Computed values

formula & symmetry & case & experiment & theory & V/N [Å³/atom] \\
\hline
BaPtInSn₂ & Imm2, no. 44 & -0.8% (001) biaxial strain & - & rev-vdW-DF2 & 28 \\
FeAuF₆ & R3̄, no. 148 & -0.8% (101̄0) biaxial strain & - & HSE06 & 14 \\
Ag₄Al & Immm, no. 71 & under 10 GPa pressure & - & EAM (force field) & 16 \\
Nb₅Ga & P2/m, no. 10 & - & - & r2SCAN & 17 \\
NSe2O & P-1 & at 0.5 GPa & - & rVV10 & 19 \\
WC-type ZrSe & - & - & - & r2SCAN & 20 \\
Cd2SeTe & P3m1 & - & - & PBEsol & 31 \\
MoP₂ & Cmc2₁, no. 36 & +1% (100) biaxial strain & - & PET-MAD-S 1.6 (machine-learned potential) & 15 \\
Cd₂AgSn & F4̄3m, no. 216 & - & - & PET-OMAD-S (machine-learned potential) & 21 \\
AuAgCu & Imm2 & - & - & HSE06 & 16 \\
MgPt₂In & Pmm2, no. 25 & - & - & BLYP & 18 \\
InAl3As4 & Pm & - & - & LDA & 23 \\
tetragonal PdO & P4₂/mmc, no. 131 & under uniaxial strain of +2% in the [001] direction & unstrained PdO (P42/mmc): volume 12.23 Å³/atom (diffraction) & PBEsol & 12 \\
Cu2HgGeS2Te2 & C2 & -2% biaxial strain in the (010) plane & - & PET-OMat-S (machine-learned potential) & 24 \\
TaWSe₂Te₂ & P3m1, no. 156 & -1% (0001) biaxial strain & - & r2SCAN+rVV10 & 24 \\
Hf₃Fe₂CoPt₆ & C2/m, no. 12 & - & - & r2SCAN & 15 \\
W₂RhCo & I4/mmm, no. 139 & - & - & vdW-DF-cx & 14 \\
SnGe₄Pb & Imm2, no. 44 & under 3 GPa pressure & - & SevenNet-l3i5 (machine-learned potential) & 27 \\
ordered TaSb₀.₂₅As₁.₇₅ & P1, no. 1 & - & - & r2SCAN & 19 \\
W₂VC₂Si & Cm, no. 8 & - & - & r2SCAN+D3(BJ) & 11 \\
Na₃EuBi₂S₆ & C2/m, no. 12 & - & - & PBEsol & 23 \\
K₂NaLiCu₄Se₄ & C2/m, no. 12 & - & - & PBEsol & 21 \\
1T-PdSe₂ & P3̄m1, no. 164 & under 5 GPa pressure & PdSe2 (Pbca) at ambient pressure: volume 21.20 Å³/atom (diffraction) & r2SCAN-L & 19 \\
TlSbS₃ & Cmc2₁, no. 36 & - & - & LDA & 23 \\